With DFT (LDA), we obtain for Zr<sub>2</sub>PbBaO<sub>6</sub> in No. 25 (uniaxial strain ∥ [001]: -1.5%) a calculated direct band gap of 3.540 eV.
With DFT-r2SCAN, we obtain for K2ClBr in R-3m (-0.5% biaxial strain in the (0001) plane) a strain energy E<sub>s</sub> of 0.187 meV/atom and an average in-plane stress (σ<sub>xx</sub> + σ<sub>yy</sub>)/2 (tensile > 0) of -0.124 GPa.
Calculations on V<sub>2</sub>Ti<sub>3</sub>N<sub>5</sub> in No. 166 with GFN1-xTB (tight binding) yield a cell volume per atom of 8 Å^3/atom.
With PBE0@PBE, we obtain for Hf<sub>2</sub>MgO<sub>5</sub> in No. 63 (uniaxial strain ∥ [010]: -0.8%) a calculated direct band gap of 7.368 eV.
With DFT-r2SCAN, we obtain for Zn<sub>3</sub>HgS<sub>4</sub> in No. 156 ([1-100]–[11-20] shear strain: +1.12%) a conduction-band effective mass of 0.17 m_0.
Calculations on rock-salt CaS in No. 225 (under an applied pressure of 0.5 GPa) with PW91 yield an orientationally averaged effective hole mass (harmonic average) of 0.507 m_0.
Calculations on Ti<sub>2</sub>PbBaO<sub>6</sub> in No. 107 with revTPSS yield a cell volume per atom of 13 Å^3/atom.
Calculations on Ti<sub>2</sub>FeS<sub>4</sub> in No. 12 (+3% biaxial strain parallel to (001), zero out-of-plane strain) with DFT-PBEsol (remark: doubtful) yield a strain energy E<sub>s</sub> of 21.97 meV/atom.
With PET-OMat-S (machine-learned potential), we obtain for B2 AlNi in No. 221 (uniaxial strain ∥ [001]: -1.6%) a cell volume per atom of 12 Å^3/atom. As measured, unstrained AlNi (Pm-3m) has a volume of 11.96 Å³/atom (diffraction).
With GFN1-xTB (tight binding), we obtain for Al1 Ga6 In1 P8 in Pm (-0.8% uniaxial strain along [010]) a strain energy E<sub>s</sub> of 0.435 meV/atom and an axial stress under uniaxial loading (tensile positive) of -0.800 GPa.
Calculations on ZrHfO<sub>4</sub> in No. 115 (uniaxial strain ∥ [110]: +3%) with DFT-PBE yield a calculated band gap of 4.0 eV.
Calculations on Ga<sub>2</sub>Cs<sub>2</sub>Br<sub>3</sub>F<sub>3</sub> in No. 160 with WC (remark: doubtful) yield an orientationally averaged effective hole mass (harmonic average) of 0.809 m_0.
Calculations on Pb<sub>3</sub>Mg in No. 221 with optB88-vdW (remark: doubtful) yield a density of states N(E) averaged over approximately E<sub>F</sub> ± 0.2 eV of 0.449 states/eV per atom and a Fermi velocity averaged over the Fermi surface of 6.654 10⁵ m/s.
With DFT (LDA), we obtain for GeSc2Se2Te2 in I-4m2 a theoretical density of 5.607 g/cm³, a mean nearest-neighbour distance of 2.726 Å, a length of lattice vector a of 5.643 Å, a lattice constant c of 10.71 Å and a Sc-site bond length averaged over the 6 nearest neighbours of 2.793 Å.
With DFT-r2SCAN, we obtain for LiHS in No. 40 a calculated band gap of 4.0 eV.
Calculations on Ge<sub>2</sub>Si<sub>3</sub> in No. 160 (-1.2% biaxial strain parallel to (0001)) with Tersoff (force field) yield a cell volume per atom of 21 Å^3/atom.